Relaxed structures from a DFT study of Be on Dy's site in Dy2O3 (Ia-3)

They can include metastable forms and reference structures, such as a clean host or a free molecule. Learned potentials proposed many of the starting structures, and made any amorphous part.

A periodic cell (BeDy31O48, charge +2, net moment 1 μB), relaxed in HSE06 with forces of up to 0.18 eV/Å left:
80
Lattice="0 0 -10.5989 0 10.5989 0 10.5989 0 0" pbc="T T T"
Dy 5.319 0.018 -10.59
Dy 7.993 2.283 -10.579
Dy 2.626 2.983 -10.561
Dy 7.925 7.605 -10.584
O 0.538 9.722 -10.563
O 3.821 1.375 -9.53
O 6.82 3.907 -9.548
O 1.454 6.809 -9.513
O 9.788 1.394 -9.431
O 9.008 9.061 -9.394
O 1.063 3.873 -9.224
O 6.302 6.787 -9.218
O 4.11 9.102 -9.171
O 6.715 1.037 -9.102
O 3.931 4.262 -9.092
O 9.21 6.262 -9.086
Dy 5.339 2.674 -8.301
Dy 10.439 7.83 -8.281
Dy 8.352 10.562 -7.991
Dy 2.318 5.333 -7.928
Dy 7.59 5.275 -7.923
Dy 3.132 0.102 -7.824
Dy 0.038 2.62 -7.67
Dy 5.314 7.943 -7.573
O 1.403 0.964 -6.841
O 9.247 4.223 -6.827
O 3.924 6.37 -6.759
O 6.695 9.57 -6.784
O 6.347 3.788 -6.659
O 4.298 1.489 -6.65
O 1.041 6.801 -6.642
O 9.609 9.1 -6.634
O 9.168 1.366 -6.39
O 1.516 3.894 -6.375
O 6.805 6.679 -6.329
O 3.825 9.255 -6.276
Dy 0.015 0.001 -5.279
Dy 2.673 2.333 -5.28
Dy 7.972 2.963 -5.318
Dy 0.015 5.264 -5.319
Dy 5.312 5.3 -5.287
Dy 2.654 7.622 -5.251
Dy 7.96 8.308 -5.304
Dy 5.368 10.59 -5.234
O 3.822 3.911 -4.252
O 9.133 6.681 -4.252
O 6.86 1.351 -4.201
O 1.524 9.241 -4.055
O 1.078 1.532 -3.918
O 9.545 3.803 -3.943
O 4.252 6.785 -3.908
O 6.387 9.104 -3.891
O 3.933 1.055 -3.751
O 6.686 4.246 -3.807
O 1.368 6.329 -3.786
O 9.249 9.556 -3.798
Dy 5.346 2.651 -2.967
Dy 10.532 7.891 -3.035
Dy 3.002 5.26 -2.661
Dy 8.277 5.297 -2.658
Dy 2.316 0.121 -2.61
Dy 7.682 10.581 -2.582
Dy 10.585 2.696 -2.322
Dy 5.321 7.944 -2.325
O 1.38 4.243 -1.492
O 6.659 6.335 -1.518
O 3.859 9.536 -1.467
O 9.338 1.022 -1.398
O 4.245 3.761 -1.359
O 9.575 6.829 -1.36
O 6.387 1.483 -1.341
O 0.937 9.153 -1.094
O 9.102 3.942 -1.048
O 3.818 6.641 -1.032
O 6.764 9.221 -1.02
O 1.289 1.365 -0.891
Be 10.455 0.828 -0.225
Dy 5.334 5.25 -0.004
Dy 0 5.294 -0.019
Dy 2.796 8.169 -0.007

A periodic cell (BeDy31O48, charge +1), relaxed in HSE06 with forces of up to 0.12 eV/Å left:
80
Lattice="0 0 -10.5989 0 10.5989 0 10.5989 0 0" pbc="T T T"
Dy 5.339 0.002 -10.585
Dy 8.041 2.244 -10.562
Dy 2.619 2.977 -10.569
Dy 7.894 7.575 -10.593
O 0.644 9.659 -10.453
O 6.83 3.902 -9.565
O 3.839 1.379 -9.544
O 1.475 6.778 -9.537
O 9.823 1.317 -9.389
O 8.762 9.006 -9.281
O 1.052 3.858 -9.224
O 6.276 6.759 -9.225
O 4.126 9.116 -9.175
O 6.715 1.058 -9.083
O 3.923 4.259 -9.092
O 9.231 6.262 -9.1
Dy 10.449 7.927 -8.389
Dy 5.34 2.683 -8.301
Dy 3.126 0.104 -7.853
Dy 2.302 5.341 -7.941
Dy 7.599 5.278 -7.943
Dy 8.321 10.577 -7.948
Dy 0.042 2.606 -7.656
Dy 5.318 7.947 -7.582
O 1.411 0.968 -6.833
O 9.242 4.216 -6.831
O 3.924 6.37 -6.776
O 6.678 9.576 -6.754
O 4.299 1.49 -6.65
O 6.347 3.796 -6.66
O 1.011 6.829 -6.69
O 9.647 9.104 -6.637
O 1.514 3.904 -6.359
O 9.177 1.378 -6.349
O 6.816 6.679 -6.34
O 3.814 9.255 -6.296
Dy 2.677 2.328 -5.268
Dy 7.974 2.97 -5.31
Dy 5.31 5.306 -5.291
Dy 10.596 5.292 -5.328
Dy 2.628 7.626 -5.278
Dy 7.98 8.303 -5.303
Dy 0.033 10.593 -5.27
Dy 5.348 10.583 -5.214
O 3.828 3.918 -4.252
O 6.862 1.348 -4.199
O 9.122 6.68 -4.238
O 1.53 9.235 -4.078
O 1.081 1.531 -3.906
O 9.553 3.802 -3.936
O 4.24 6.798 -3.929
O 6.397 9.09 -3.893
O 6.685 4.246 -3.81
O 1.357 6.338 -3.795
O 9.26 9.55 -3.797
O 3.937 1.058 -3.74
Dy 5.35 2.645 -2.962
Dy 10.558 7.923 -2.973
Dy 2.991 5.273 -2.665
Dy 8.286 5.287 -2.655
Dy 2.288 0.093 -2.558
Dy 7.695 10.57 -2.578
Dy 10.582 2.658 -2.296
Dy 5.305 7.942 -2.328
O 1.375 4.24 -1.504
O 6.631 6.308 -1.535
O 3.919 9.564 -1.477
O 9.374 0.949 -1.362
O 4.231 3.754 -1.367
O 9.549 6.799 -1.357
O 6.42 1.484 -1.335
O 0.997 9.154 -1.187
O 9.101 3.912 -1.041
O 3.785 6.656 -1.048
O 6.772 9.206 -1.039
O 1.319 1.373 -0.903
Be 10.556 0.665 -0.175
Dy 5.308 5.248 -0.014
Dy 0.004 5.295 -0.019
Dy 2.729 8.242 -0.031

A periodic cell (BeDy31O48, charge -1), relaxed in HSE06 with forces of up to 0.13 eV/Å left:
80
Lattice="0 0 -10.5989 0 10.5989 0 10.5989 0 0" pbc="T T T"
Dy 2.622 2.948 -10.561
Dy 0.002 5.283 -10.578
Dy 7.947 7.612 -10.576
O 3.813 1.349 -9.558
O 6.782 3.91 -9.572
O 1.506 6.716 -9.557
O 8.93 9.132 -9.411
O 1.342 9.766 -9.379
O 1.065 3.821 -9.197
O 6.321 6.764 -9.23
O 4.214 9.057 -9.225
O 6.632 1.002 -9.111
O 9.388 1.69 -9.096
O 3.912 4.235 -9.102
O 9.258 6.324 -9.079
Dy 10.575 8.06 -8.397
Dy 5.315 2.629 -8.307
Dy 2.963 0.013 -7.985
Dy 8.329 0.044 -7.993
Dy 7.621 5.27 -7.966
Dy 2.299 5.326 -7.942
Dy 10.578 2.651 -7.599
Dy 5.319 7.948 -7.609
O 1.375 1.032 -6.788
O 9.229 4.275 -6.758
O 3.942 6.344 -6.796
O 6.682 9.561 -6.804
O 4.237 1.488 -6.695
O 6.355 3.779 -6.669
O 1.041 6.849 -6.692
O 9.631 9.128 -6.661
O 6.823 6.66 -6.353
O 3.776 9.227 -6.367
O 9.136 1.379 -6.252
O 1.522 3.967 -6.313
Dy 0.002 0.011 -5.272
Dy 2.655 2.311 -5.309
Dy 7.974 2.993 -5.269
Dy 0.001 5.337 -5.296
Dy 5.317 5.292 -5.304
Dy 2.644 7.61 -5.296
Dy 7.983 8.306 -5.33
Dy 5.307 10.592 -5.326
O 6.778 1.366 -4.275
O 3.817 3.918 -4.263
O 9.115 6.701 -4.226
O 1.522 9.228 -4.205
O 6.332 9.061 -3.974
O 1.09 1.51 -3.884
O 9.591 3.816 -3.9
O 4.245 6.767 -3.939
O 3.937 1.042 -3.815
O 6.688 4.259 -3.786
O 1.363 6.368 -3.762
O 9.229 9.542 -3.8
Dy 5.311 2.635 -2.994
Dy 10.593 7.994 -2.932
Dy 2.336 0.006 -2.664
Dy 2.976 5.256 -2.656
Dy 8.32 5.303 -2.631
Dy 7.598 10.597 -2.65
Dy 10.563 2.592 -2.265
Dy 5.318 7.917 -2.339
O 9.083 1.189 -1.664
O 1.385 4.191 -1.465
O 6.665 6.311 -1.511
O 3.938 9.513 -1.527
O 6.259 1.448 -1.377
O 4.225 3.754 -1.368
O 9.581 6.81 -1.344
O 1.053 9.213 -1.291
O 3.8 6.629 -1.076
O 6.785 9.191 -1.068
O 9.106 3.964 -1.01
O 1.443 1.169 -0.873
Be 0.988 10.395 -0.202
Dy 7.987 2.261 -0.019
Dy 5.303 5.257 -0.014
Dy 2.7 8.241 -0.034
Dy 5.316 10.566 -0.002

A periodic cell (BeDy31O48, net moment 1 μB), relaxed in HSE06 with forces of up to 0.12 eV/Å left:
80
Lattice="0 0 -10.5989 0 10.5989 0 10.5989 0 0" pbc="T T T"
Dy 2.634 2.938 -10.564
Dy 0 5.283 -10.584
Dy 7.95 7.609 -10.582
Dy 5.315 10.554 -10.594
O 6.781 3.928 -9.567
O 1.506 6.706 -9.554
O 3.838 1.348 -9.548
O 8.94 9.138 -9.414
O 1.34 9.769 -9.375
O 9.421 1.671 -9.161
O 1.047 3.791 -9.194
O 6.325 6.774 -9.227
O 4.22 9.065 -9.219
O 6.699 1.052 -9.121
O 3.905 4.233 -9.099
O 9.261 6.328 -9.082
Dy 10.581 8.049 -8.391
Dy 5.314 2.645 -8.293
Dy 2.966 0.013 -7.98
Dy 7.621 5.291 -7.958
Dy 8.273 10.542 -7.957
Dy 2.305 5.333 -7.942
Dy 5.301 7.93 -7.604
Dy 0.057 2.708 -7.52
O 1.381 1.044 -6.774
O 9.243 4.277 -6.76
O 3.931 6.338 -6.79
O 6.67 9.544 -6.803
O 4.246 1.485 -6.688
O 6.361 3.789 -6.668
O 1.038 6.843 -6.688
O 9.606 9.114 -6.652
O 9.126 1.391 -6.376
O 3.774 9.226 -6.366
O 1.517 3.962 -6.306
O 6.814 6.662 -6.345
Dy 10.594 0.008 -5.28
Dy 2.669 2.303 -5.29
Dy 7.966 2.992 -5.281
Dy 5.313 5.295 -5.298
Dy 10.596 5.354 -5.275
Dy 2.639 7.615 -5.292
Dy 7.972 8.285 -5.306
Dy 5.296 10.584 -5.312
O 6.792 1.358 -4.279
O 3.81 3.921 -4.261
O 9.115 6.702 -4.218
O 1.506 9.24 -4.217
O 6.335 9.064 -3.964
O 1.076 1.504 -3.885
O 9.586 3.803 -3.906
O 4.241 6.771 -3.937
O 3.933 1.038 -3.815
O 6.688 4.25 -3.792
O 1.359 6.376 -3.755
O 9.228 9.557 -3.801
Dy 5.297 2.643 -3.011
Dy 10.592 8 -2.924
Dy 2.33 0.004 -2.66
Dy 2.97 5.26 -2.65
Dy 8.311 5.306 -2.638
Dy 7.601 10.587 -2.647
Dy 10.56 2.589 -2.261
Dy 5.314 7.918 -2.335
O 9.074 1.187 -1.611
O 1.383 4.179 -1.46
O 6.662 6.312 -1.508
O 3.943 9.524 -1.513
O 6.239 1.454 -1.39
O 4.234 3.759 -1.367
O 9.581 6.803 -1.345
O 1.067 9.202 -1.293
O 3.796 6.634 -1.073
O 6.787 9.195 -1.062
O 9.092 3.961 -1.017
O 1.435 1.163 -0.86
Be 1.003 10.378 -0.206
Dy 7.869 2.308 -0.117
Dy 5.29 5.275 -0.006
Dy 2.704 8.239 -0.026

A periodic cell (BeDy31O48, charge +3), relaxed in DD-RSH-CAM with forces of up to 0.24 eV/Å left:
80
Lattice="0 0 -10.5989 0 10.5989 0 10.5989 0 0" pbc="T T T"
Dy 0.014 5.294 -10.589
Dy 8.063 2.25 -10.512
Dy 2.684 3.011 -10.521
Dy 2.748 8.278 -10.488
Be 10.391 10.412 -9.737
O 3.802 1.352 -9.61
O 6.868 3.879 -9.567
O 1.511 6.695 -9.557
O 9.223 9.307 -9.585
O 1.199 9.689 -9.326
O 9.75 1.214 -9.24
O 1.048 3.811 -9.235
O 6.368 6.801 -9.244
O 4.237 9.093 -9.214
O 6.709 1.026 -9.102
O 3.931 4.232 -9.133
O 9.246 6.372 -9.127
Dy 5.329 2.641 -8.3
Dy 0.011 7.944 -8.312
Dy 2.943 0.021 -7.977
Dy 7.634 5.297 -7.964
Dy 2.323 5.301 -7.944
Dy 8.289 10.548 -7.908
Dy 0.04 2.581 -7.643
Dy 5.302 7.914 -7.603
O 9.243 4.192 -6.859
O 1.382 1.002 -6.766
O 3.928 6.332 -6.78
O 6.66 9.515 -6.794
O 4.245 1.47 -6.726
O 6.349 3.791 -6.693
O 1.067 6.805 -6.681
O 9.57 9.076 -6.658
O 9.125 1.337 -6.35
O 1.509 3.9 -6.381
O 6.802 6.649 -6.353
O 3.753 9.228 -6.361
Dy 0.006 5.268 -5.388
Dy 2.692 2.336 -5.342
Dy 7.947 2.965 -5.343
Dy 5.313 5.279 -5.304
Dy 2.668 7.588 -5.283
Dy 7.923 8.265 -5.328
Dy -0.001 10.585 -5.294
Dy 5.299 10.588 -5.346
O 6.816 1.335 -4.262
O 9.108 6.649 -4.272
O 3.849 3.896 -4.233
O 1.503 9.182 -4.055
O 9.544 3.817 -3.978
O 1.1 1.516 -3.935
O 4.258 6.771 -3.913
O 6.339 9.105 -3.916
O 3.964 1.044 -3.803
O 6.698 4.234 -3.81
O 1.36 6.274 -3.819
O 9.233 9.515 -3.803
Dy 10.508 7.815 -3.108
Dy 5.374 2.647 -2.97
Dy 2.396 0.066 -2.772
Dy 3.021 5.269 -2.652
Dy 8.265 5.274 -2.654
Dy 7.601 10.515 -2.701
Dy 0.03 2.788 -2.433
Dy 5.274 7.928 -2.297
O 9.54 0.925 -1.474
O 1.417 4.163 -1.491
O 6.709 6.369 -1.5
O 3.78 9.534 -1.457
O 6.548 1.48 -1.361
O 4.273 3.754 -1.353
O 9.636 6.843 -1.369
O 1.177 1.133 -1.055
O 9.135 3.874 -1.082
O 6.755 9.223 -1.059
O 0.072 0.255 -0.97
O 3.811 6.663 -1.011
Dy 5.337 0.017 -0.003
Dy 5.361 5.277 -0.016
Dy 7.983 7.66 -0.003

A periodic cell (BeDy31O48, charge +2, net moment 1 μB), relaxed in DD-RSH-CAM with forces of up to 0.23 eV/Å left:
80
Lattice="0 0 -10.5989 0 10.5989 0 10.5989 0 0" pbc="T T T"
Dy 5.32 0.014 -10.587
Dy 7.995 2.286 -10.579
Dy 2.622 2.984 -10.562
Dy 7.919 7.6 -10.586
O 0.563 9.745 -10.59
O 3.821 1.372 -9.533
O 6.818 3.901 -9.545
O 1.452 6.824 -9.505
O 9.8 1.387 -9.441
O 8.975 9.038 -9.361
O 1.062 3.883 -9.226
O 6.296 6.777 -9.223
O 4.112 9.103 -9.168
O 6.716 1.045 -9.102
O 3.931 4.259 -9.097
O 9.208 6.244 -9.1
Dy 5.334 2.669 -8.297
Dy 10.424 7.812 -8.261
Dy 8.347 10.56 -7.989
Dy 2.32 5.331 -7.927
Dy 7.588 5.274 -7.928
Dy 3.133 0.099 -7.827
Dy 0.044 2.619 -7.669
Dy 5.32 7.943 -7.575
O 1.406 0.964 -6.838
O 9.245 4.218 -6.828
O 3.925 6.375 -6.76
O 6.696 9.571 -6.78
O 6.346 3.79 -6.66
O 4.298 1.486 -6.648
O 1.041 6.795 -6.639
O 9.621 9.101 -6.622
O 9.172 1.371 -6.393
O 1.515 3.893 -6.376
O 6.807 6.68 -6.333
O 3.826 9.25 -6.282
Dy 0.013 0.01 -5.271
Dy 2.679 2.334 -5.284
Dy 7.971 2.959 -5.319
Dy 0.012 5.259 -5.317
Dy 5.311 5.298 -5.287
Dy 7.961 8.309 -5.302
Dy 2.651 7.623 -5.248
Dy 5.365 10.591 -5.233
O 9.131 6.682 -4.255
O 6.859 1.35 -4.198
O 3.825 3.91 -4.25
O 1.521 9.242 -4.05
O 1.087 1.54 -3.914
O 9.539 3.804 -3.943
O 4.251 6.784 -3.907
O 6.392 9.107 -3.887
O 3.932 1.053 -3.75
O 6.687 4.242 -3.811
O 1.366 6.329 -3.787
O 9.25 9.552 -3.794
Dy 5.348 2.649 -2.966
Dy 10.536 7.891 -3.031
Dy 2.999 5.259 -2.664
Dy 8.276 5.297 -2.663
Dy 2.31 0.123 -2.602
Dy 7.686 10.583 -2.58
Dy 10.583 2.701 -2.33
Dy 5.316 7.948 -2.325
O 1.38 4.241 -1.496
O 6.654 6.332 -1.524
O 3.859 9.537 -1.463
O 9.348 1.027 -1.389
O 4.238 3.757 -1.363
O 9.572 6.83 -1.365
O 6.394 1.481 -1.339
O 9.102 3.943 -1.052
O 0.946 9.17 -1.087
O 3.818 6.637 -1.035
O 6.763 9.221 -1.025
O 1.276 1.371 -0.888
Be 10.453 0.862 -0.232
Dy 5.337 5.242 -0.012
Dy 0.002 5.302 -0.026
Dy 2.806 8.162 -0.007

A periodic cell (BeDy31O48, charge +1), relaxed in DD-RSH-CAM:
80
Lattice="0 0 -10.5989 0 10.5989 0 10.5989 0 0" pbc="T T T"
Dy 5.339 0.003 -10.583
Dy 8.043 2.245 -10.564
Dy 2.616 2.975 -10.566
Dy 7.895 7.575 -10.593
O 0.643 9.668 -10.482
O 6.827 3.901 -9.562
O 3.844 1.38 -9.54
O 1.47 6.782 -9.532
O 9.828 1.313 -9.402
O 8.761 8.994 -9.27
O 1.054 3.863 -9.223
O 6.279 6.754 -9.225
O 4.119 9.119 -9.174
O 6.718 1.061 -9.086
O 3.922 4.256 -9.095
O 9.228 6.257 -9.106
Dy 10.443 7.915 -8.377
Dy 5.341 2.683 -8.298
Dy 8.32 10.575 -7.953
Dy 2.304 5.34 -7.939
Dy 7.601 5.276 -7.942
Dy 3.129 0.106 -7.849
Dy 0.046 2.604 -7.66
Dy 5.321 7.949 -7.584
O 1.415 0.973 -6.826
O 9.242 4.212 -6.828
O 3.924 6.373 -6.774
O 6.351 3.799 -6.66
O 1.014 6.824 -6.688
O 6.68 9.575 -6.75
O 4.301 1.489 -6.647
O 9.645 9.108 -6.636
O 9.18 1.379 -6.357
O 1.512 3.902 -6.362
O 6.812 6.679 -6.342
O 3.82 9.254 -6.298
Dy 2.68 2.33 -5.267
Dy 7.974 2.967 -5.309
Dy 5.309 5.305 -5.291
Dy 10.597 5.288 -5.327
Dy 2.631 7.627 -5.276
Dy 7.979 8.3 -5.302
Dy 0.033 10.596 -5.269
Dy 5.348 10.584 -5.212
O 6.86 1.347 -4.194
O 3.829 3.918 -4.246
O 9.126 6.679 -4.238
O 1.524 9.235 -4.083
O 1.085 1.53 -3.905
O 9.55 3.805 -3.936
O 4.24 6.794 -3.927
O 6.4 9.094 -3.89
O 6.685 4.243 -3.814
O 1.358 6.341 -3.798
O 9.259 9.547 -3.802
O 3.936 1.061 -3.74
Dy 5.351 2.646 -2.96
Dy 10.558 7.925 -2.971
Dy 2.99 5.276 -2.662
Dy 8.281 5.288 -2.656
Dy 2.283 0.089 -2.558
Dy 7.7 10.568 -2.576
Dy 10.582 2.658 -2.298
Dy 5.303 7.943 -2.328
O 1.378 4.236 -1.502
O 6.63 6.311 -1.531
O 3.916 9.565 -1.473
O 9.379 0.953 -1.359
O 4.228 3.757 -1.367
O 9.546 6.794 -1.36
O 6.423 1.479 -1.336
O 0.998 9.162 -1.19
O 9.104 3.912 -1.046
O 3.787 6.66 -1.046
O 6.767 9.205 -1.039
O 1.311 1.374 -0.903
Be 10.556 0.67 -0.185
Dy 5.306 5.249 -0.013
Dy 0.004 5.295 -0.02
Dy 2.719 8.245 -0.033

A periodic cell (BeDy31O48, charge -1), relaxed in DD-RSH-CAM with forces of up to 0.17 eV/Å left:
80
Lattice="0 0 -10.5989 0 10.5989 0 10.5989 0 0" pbc="T T T"
Dy 2.622 2.943 -10.559
Dy 0.003 5.282 -10.577
Dy 7.945 7.611 -10.576
O 3.817 1.35 -9.555
O 6.779 3.91 -9.57
O 1.504 6.719 -9.556
O 8.922 9.127 -9.402
O 1.346 9.767 -9.392
O 1.068 3.823 -9.195
O 6.321 6.76 -9.23
O 4.21 9.061 -9.225
O 6.632 1.004 -9.115
O 9.377 1.699 -9.089
O 3.911 4.231 -9.105
O 9.258 6.327 -9.083
Dy 10.576 8.062 -8.398
Dy 5.316 2.629 -8.305
Dy 2.961 0.014 -7.987
Dy 8.326 0.046 -7.991
Dy 7.624 5.27 -7.967
Dy 2.302 5.327 -7.943
Dy 10.579 2.653 -7.598
Dy 5.319 7.949 -7.611
O 1.375 1.034 -6.785
O 9.229 4.274 -6.753
O 3.941 6.347 -6.792
O 6.682 9.559 -6.801
O 4.233 1.485 -6.697
O 6.358 3.782 -6.67
O 1.044 6.848 -6.694
O 9.63 9.133 -6.663
O 6.82 6.661 -6.356
O 3.777 9.227 -6.372
O 9.14 1.379 -6.253
O 1.52 3.967 -6.315
Dy 0.002 0.012 -5.269
Dy 2.656 2.314 -5.308
Dy 7.975 2.99 -5.269
Dy 0.001 5.338 -5.295
Dy 5.317 5.292 -5.304
Dy 2.643 7.613 -5.295
Dy 7.984 8.304 -5.332
Dy 5.307 10.593 -5.328
O 6.774 1.367 -4.274
O 3.82 3.917 -4.26
O 9.118 6.703 -4.221
O 1.519 9.227 -4.2
O 6.334 9.063 -3.974
O 1.095 1.506 -3.881
O 9.59 3.818 -3.9
O 4.242 6.764 -3.939
O 3.937 1.045 -3.818
O 6.689 4.256 -3.789
O 1.364 6.372 -3.764
O 9.228 9.539 -3.802
Dy 5.312 2.635 -2.992
Dy 10.593 7.995 -2.928
Dy 2.341 0.006 -2.663
Dy 2.973 5.255 -2.655
Dy 7.597 10.596 -2.653
Dy 8.32 5.301 -2.631
Dy 10.564 2.589 -2.266
Dy 5.318 7.915 -2.341
O 9.076 1.197 -1.671
O 1.386 4.185 -1.461
O 6.666 6.312 -1.509
O 3.938 9.51 -1.525
O 6.262 1.445 -1.377
O 4.221 3.755 -1.369
O 9.579 6.807 -1.344
O 1.06 9.221 -1.288
O 3.802 6.629 -1.079
O 6.781 9.188 -1.073
O 9.111 3.962 -1.013
O 1.444 1.159 -0.872
Be 0.994 10.392 -0.205
Dy 7.985 2.264 -0.02
Dy 5.301 5.256 -0.014
Dy 2.701 8.24 -0.035
Dy 5.316 10.565 -0.002

A periodic cell (BeDy31O48, net moment 1 μB), relaxed in DD-RSH-CAM with forces of up to 0.24 eV/Å left:
80
Lattice="0 0 -10.5989 0 10.5989 0 10.5989 0 0" pbc="T T T"
Dy 2.633 2.935 -10.562
Dy 10.597 5.28 -10.581
Dy 7.949 7.61 -10.581
Dy 5.315 10.553 -10.594
O 6.78 3.927 -9.567
O 1.503 6.708 -9.552
O 3.841 1.349 -9.545
O 8.928 9.134 -9.399
O 1.345 9.768 -9.386
O 9.429 1.676 -9.169
O 1.051 3.795 -9.188
O 6.326 6.77 -9.225
O 4.218 9.068 -9.217
O 6.7 1.056 -9.129
O 3.904 4.23 -9.101
O 9.26 6.331 -9.084
Dy 10.579 8.052 -8.389
Dy 5.317 2.643 -8.292
Dy 2.964 0.014 -7.982
Dy 7.624 5.29 -7.959
Dy 8.266 10.546 -7.95
Dy 2.308 5.336 -7.942
Dy 5.3 7.93 -7.605
Dy 0.065 2.713 -7.511
O 1.384 1.048 -6.77
O 9.245 4.275 -6.757
O 3.93 6.341 -6.786
O 6.669 9.541 -6.799
O 4.244 1.481 -6.69
O 6.365 3.791 -6.669
O 1.04 6.842 -6.689
O 9.6 9.118 -6.651
O 9.133 1.395 -6.376
O 3.774 9.225 -6.369
O 1.517 3.962 -6.305
O 6.812 6.661 -6.349
Dy 10.594 0.008 -5.279
Dy 2.672 2.303 -5.287
Dy 7.968 2.989 -5.28
Dy 5.313 5.294 -5.298
Dy 10.596 5.358 -5.272
Dy 2.638 7.616 -5.291
Dy 7.971 8.281 -5.305
Dy 5.294 10.581 -5.312
O 6.785 1.359 -4.28
O 3.812 3.92 -4.258
O 9.118 6.705 -4.213
O 1.504 9.238 -4.212
O 6.335 9.064 -3.965
O 1.08 1.501 -3.884
O 9.585 3.807 -3.906
O 4.238 6.767 -3.935
O 3.933 1.04 -3.818
O 6.689 4.247 -3.794
O 1.36 6.38 -3.755
O 9.226 9.553 -3.805
Dy 5.295 2.643 -3.011
Dy 10.592 8.001 -2.921
Dy 2.335 0.002 -2.661
Dy 7.598 10.584 -2.651
Dy 2.969 5.259 -2.648
Dy 8.31 5.306 -2.638
Dy 10.561 2.587 -2.262
Dy 5.315 7.916 -2.337
O 9.059 1.202 -1.629
O 1.384 4.175 -1.455
O 6.663 6.313 -1.504
O 3.943 9.518 -1.511
O 6.237 1.451 -1.395
O 4.232 3.76 -1.366
O 9.579 6.8 -1.344
O 1.078 9.204 -1.294
O 3.799 6.635 -1.075
O 6.783 9.192 -1.065
O 9.093 3.961 -1.021
O 1.438 1.156 -0.862
Be 1.013 10.374 -0.212
Dy 7.859 2.312 -0.131
Dy 5.289 5.276 -0.005
Dy 2.706 8.237 -0.025

A periodic cell (BeDy31O48, charge +2, atomic moments summing to 0.9 μB), relaxed in r2SCAN with forces of up to 0.60 eV/Å left:
80
Lattice="0 0 -10.5989 0 10.5989 0 10.5989 0 0" pbc="T T T"
Dy 7.905 2.32 -10.584
Be 9.805 0.214 -10.472
Dy 2.703 3.018 -10.538
Dy 2.774 8.283 -10.469
O 9.214 9.408 -9.774
O 3.787 1.362 -9.563
O 1.5 6.648 -9.605
O 6.795 3.939 -9.542
O 9.567 1.402 -9.328
O 1.048 3.804 -9.247
O 9.229 6.382 -9.163
O 6.375 6.823 -9.246
O 4.319 9.089 -9.215
O 6.657 1.044 -9.104
O 3.918 4.249 -9.127
O 1.513 9.415 -9.022
Dy 5.308 2.661 -8.277
Dy 0.014 7.969 -8.348
Dy 2.296 5.303 -7.959
Dy 7.628 5.315 -7.966
Dy 8.315 10.581 -7.992
Dy 3.011 0.007 -7.919
Dy 0.015 2.589 -7.68
Dy 5.319 7.924 -7.595
O 9.243 4.205 -6.853
O 1.382 1.022 -6.778
O 3.917 6.335 -6.798
O 6.685 9.548 -6.817
O 4.264 1.513 -6.66
O 6.357 3.806 -6.683
O 1.027 6.788 -6.697
O 9.555 9.098 -6.719
O 9.118 1.341 -6.388
O 1.497 3.894 -6.388
O 6.798 6.66 -6.348
O 3.808 9.224 -6.311
Dy 0.011 5.229 -5.361
Dy 5.343 0.003 -5.323
Dy 2.652 2.326 -5.317
Dy 7.954 2.964 -5.338
Dy 5.298 5.283 -5.311
Dy 2.657 7.577 -5.307
Dy 7.922 8.296 -5.343
Dy 10.585 10.593 -5.324
O 9.108 6.646 -4.301
O 6.828 1.361 -4.245
O 3.812 3.909 -4.249
O 1.487 9.173 -4.109
O 1.058 1.47 -3.882
O 9.551 3.749 -3.929
O 4.232 6.76 -3.923
O 6.338 9.092 -3.933
O 3.948 1.035 -3.812
O 6.687 4.249 -3.822
O 1.347 6.284 -3.828
O 9.219 9.534 -3.836
Dy 10.488 7.827 -3.135
Dy 5.333 2.659 -2.999
Dy 2.408 0.021 -2.772
Dy 2.977 5.255 -2.651
Dy 8.274 5.271 -2.675
Dy 7.614 10.563 -2.632
Dy 10.498 2.594 -2.303
Dy 5.278 7.925 -2.321
O 1.363 4.07 -1.518
O 6.707 6.362 -1.513
O 3.8 9.505 -1.467
O 6.353 1.489 -1.38
O 4.268 3.791 -1.368
O 9.633 6.835 -1.402
O 9.225 0.899 -1.302
O 9.075 3.913 -1.074
O 6.731 9.223 -1.062
O 1.468 1.152 -0.957
O 3.805 6.65 -1.035
O 0.888 10.519 -0.515
Dy 5.306 0.019 -0.002
Dy 0.005 5.278 -0.017
Dy 5.332 5.314 -0.011
Dy 7.976 7.66 -0.043
